RbLuS2 (R-3m) by r2SCAN+rVV10 => mean atomic volume 26 Å3/atom; vs observed: volume = 26.25 Å³/atom (293 K, diffraction)
monoclinic CsAg2F5 (C2/c) by DFT (r2SCAN) => maximum altermagnetic splitting ΔE_max 0.24 eV, average AM spin splitting 0.038 eV, stabilization energy of the best altermagnetic state over the best non-altermagnetic state 11.0 meV per magnetic atom
trigonal Ag2SnTe3 (P-3m1) by r2SCAN+rVV10 => E_f -0.1 eV atom⁻¹
tetragonal V2O5 (P4/nmm) by r2SCAN+U => magnetic moment 0.0 μB/atom
orthorhombic VCoB (Cmcm) by DFT (r2SCAN) => E_f -0.5 eV atom⁻¹
KTiCl3 (C2/m) by r2SCAN+U+rVV10 => mass density 2.53 g/cm3, energy above the lowest-energy combination of other phases -17 meV per atom
Cs3MnCl5 (I4/mcm) by DFT (PBE) => mass density 3.13 g/cm3, energy above the lowest-energy combination of other phases -1 meV per atom, energy of cohesion 3.24 eV atom⁻¹; vs observed: density = 3.35 g/cm³ (Cs3CoCl5 type, directly measured)
tetragonal LaBe2C2 (P4/mbm) by DFT (r2SCAN) => C p-projected N(EF) 0.404 per eV per atom of any kind